First-principles data

| crystal | space group | system | measured | theory | remark | result |
|---|---|---|---|---|---|---|
| 2H-NbS2 | - | freestanding sheet, thickness of 2 layers | - | DFT (LDA) | - | DOS near EF (about ±0.2 eV) 0.849 states/eV per atom |
| NbTaC2 | No. 123 | - | - | DFT-r2SCAN | doubtful | DOS near EF (about ±0.4 eV) 0.321 states/eV per atom |
| Ge2SSe | No. 31 | - | Ge2SSe (alloy, Pnma): band gap = 1.38 eV (polarised absorption and photoreflectance) | HSE06@PBE | - | computed widest band gap in the vicinity of the Fermi level 1.324 eV; computed E_gap (HOMO-LUMO) 1.324 eV |
| MoVN2 | No. 187 | Vac_V^×, 32-atom cell, μi = μi(pure element) | - | PW91 | doubtful: it includes the strain energy of another functional's geometry | formation energy E_f 2.9 eV |
| (001)-oriented bcc In surface | - | 5.6 Å slab | - | DFT (LDA) | - | DOS near EF (about ±0.2 eV) 0.590 states/eV per atom |
| Co3RhSi4 | No. 146 | As_Si (next to 6 Co, 1 Rh and 6 Si), 1-in-16 replacement | - | DFT-PBEsol | - | computed E_gap (HOMO-LUMO) 0.000 eV |
| (010)-oriented B3N2P surface | No. 8 | 6.7 Å slab | - | DFT-PBE | - | average nearest-neighbour interatomic distance 1.476 Å; film thickness t from the outermost nuclear positions 6.234 Å; shortest interatomic distance 1.281 Å |
| (10-11)-oriented AlNi surface | No. 191 | 10.5 Å slab | - | DFT-PBE | - | DOS near EF (about ±0.2 eV) 0.528 states/eV per atom |
| GaS | - | As_S in a sheet, +1.2% in-plane biaxial strain, 12.5% As doping | - | DFT-PBE | - | separation of the outermost nuclei along the surface normal 4.712 Å; average distance from the impurity site to the 3 nearest atoms 2.405 Å; change in the in-plane area per atom 0.000 % |
| Al2GaInN4 | No. 6 | Mg_Al (site 2 of 2), 1-in-8 replacement | - | DFT-PBE | - | computed widest band gap in the vicinity of the Fermi level 1.649 eV; computed E_gap (HOMO-LUMO) 0.000 eV |
| AlNbTiC | No. 164 | Nb_Ti^×, 32-atom cell, μi = μi(pure element) | - | PET-MAD-S 1.6 (machine-learned potential) | - | formation energy E_f 0.2 eV |
| NiSi | - | (001)-cut slab, thickness ≈ 11 Å, Pt substituted for the outermost Ni | - | optB86b-vdW | - | E_vac − EF 4.8 eV |